Computed values

V-Ta compound VTa (Cmmm) by HSE06 hybrid DFT => N(E) within ~0.2 eV of E$_F$ 1.321 states/eV per atom, ⟨v$_F$⟩ 4.684 10⁵ m/s
RbCd$_4$P$_2$Bi (R$\bar{3}$m) by SOGGA => average volume per atom 26.9 Å^3/atom
CaCuO$_2$ (calcium copper oxide) (P4/mmm), uniaxial strain ∥ [110]: +1.5% by HSE06 hybrid DFT (remark: without LO-TO splitting) => highest optical phonon frequency at Γ 579 cm-1 [measured: CaCuO2 (infinite-layer, P4/mmm): highest zone-centre phonon = 573 cm⁻¹ (film, 300 K, infrared reflectivity)]
iron(III) phosphide (Cmcm) by PET-MAD-S 1.6 (machine-learned potential) => average volume per atom 11.0 Å^3/atom [measured: FeP (Pna21): volume = 11.65 Å³/atom (diffraction)]